- C4H9NO2Se (P-1), -1% uniaxial strain along [010]: HSE06+D3(BJ) calculated energy band gap 5.10 eV
- Hf2TaSe6 (C2/m): DFT (LDA) calculated energy band gap 0.00 eV
- Ba2AlNbO6 (Fm-3m), +1% biaxial strain in the (111) plane: hybrid DFT (HSE06) calculated energy band gap 4.53 eV
- In3GaAl2As6 (No. 8): DFT (PBEsol) me* 0.03 m_e
- Ni8AgSn3 (No. 187): PET-OMat-S (machine-learned potential) volume 13.8 Å^3/atom
- TaGe2 (P6222): DFT (PBEsol) ΔEf -0.32 eV/atom
- Ni4Sn (No. 166): TM (remark: doubtful: it includes the strain energy of another functional's geometry) ΔEf 0.32 eV/atom
- PbCa3O4 (No. 221): PBEsol+D3 hole conductivity effective mass (directional harmonic mean) 0.103 m_e, GH 66.69 GPa, Young's modulus (Voigt–Reuss–Hill average) 167.3 GPa, C11 222.6 GPa, C12 59.20 GPa
- ScHfFeGe2 (No. 12): GAM mean density of states in a window of roughly ±0.2 eV centred on EF 0.736 states/eV per atom
- Sc2MoO6 (No. 121): DFT (r2SCAN) me* 2.55 m_e
- Ba2WGaO6 (No. 225): PET-MAD-S 1.6 (machine-learned potential) vL (polycrystal) 5.940 km s⁻¹, polycrystalline shear wave velocity 3.429 km s⁻¹, θD from the mean sound velocity 483.3 K
- Au2InBi2 (No. 194): MVS mean density of states in a window of roughly ±0.2 eV centred on EF 0.348 states/eV per atom
- monoclinic Cu2GeS3 (Cc), -2% biaxial strain in the (100) plane: DFT (r2SCAN) volume 17.8 Å^3/atom
- ordered Ta2.5Nb1.5N3 (No. 12): DFT (r2SCAN) ΔEf -1.08 eV/atom
- Mn2CoSn (No. 216), under 15 GPa pressure: DFT (r2SCAN) calculated energy band gap 0.00 eV
- NaLiZnO2 (P3m1), -2.4% uniaxial strain along [0001]: DFT (LDA) volume 10.1 Å^3/atom
- Na3TaSe3Te (Cmc21): DFT (LDA) calculated energy band gap 1.20 eV
- Pb3SnSe3Te (Amm2), -2% biaxial strain in the (001) plane: DFT (PBEsol) R at 589 nm 64.92 %, n(589 nm) 5.500, k (589 nm) 4.523, n(193 nm) 1.317, k (193 nm) 1.473
- In2Al4As5Bi (No. 156), (0001) in-plane biaxial strain of -1.5%: AM05 total energy per atom referenced to zero strain 4.852 meV/atom, direction-averaged in-plane stress σip (positive for tension) -2.003 GPa
- CuTaVO6 (No. 2), ordered P-1 structure with 67% unlike-atom pairs: PET-OMat-S (machine-learned potential) (remark: not the ground state) polycrystalline shear wave velocity 2.876 km s⁻¹, θD from the mean sound velocity 415.5 K
- CaAgTe2 (No. 123): hybrid DFT (HSE06) calculated energy band gap 0.00 eV
- D022 NbPd3, (110) in-plane biaxial strain of -1.5%: DFT (PBEsol) volume 14.7 Å^3/atom [experiment: unstrained NbPd3 (I4/mmm): volume 14.90 Å³/atom (diffraction)]
- C23H12F3NO6S4 (No. 2): MS-B86bl calculated energy band gap 1.23 eV
- Hf5Zn3 (No. 123), (001) in-plane biaxial strain of -1%: OFR2 mean density of states in a window of roughly ±0.2 eV centred on EF 0.613 states/eV per atom
- Cu7Pd2 (P-31m): EAM (force field) C44 26.84 GPa, ν (Hill average) 0.392, vL (polycrystal) 4.184 km s⁻¹, polycrystalline shear wave velocity 1.764 km s⁻¹, θD from the mean sound velocity 254.9 K
- AIS (AgInS2) (No. 156), lattice fixed to that of AgInSe2: DFT (r2SCAN) (remark: doubtful: the average over energy may be far from the value at the Fermi level itself, and can even change the other way) mean density of states in a window of roughly ±0.2 eV centred on EF 0.186 states/eV per atom
- ScIn3S6 (R-3): vdW-DF-cx me* 0.15 m_e
- Zr4Ga3Al (Pmm2): DFT (r2SCAN) mean density of states in a window of roughly ±0.2 eV centred on EF 0.588 states/eV per atom, GH 72.20 GPa, Young's modulus (Voigt–Reuss–Hill average) 180.1 GPa, ν (Hill average) 0.247, vL (polycrystal) 5.788 km s⁻¹, polycrystalline shear wave velocity 3.355 km s⁻¹
- lithium tetrachlorogallate (LiGaCl4) (No. 82): WC volume 29.0 Å^3/atom
- Si4H8N2S2 (No. 15), (100) in-plane biaxial strain of -1%: DFT (LDA) hole conductivity effective mass (directional harmonic mean) 4.024 m_e
- ZrFeNi6 (No. 123): PBEsol+DMFT highest long-lived on-site d-electron moment in the paramagnetic (PM) phase 2.687 μ_B, max. instantaneous d moment 2.858 μ_B
- Fe3Ir4 (No. 139): MACE-MPA-0 (machine-learned potential) volume 13.4 Å^3/atom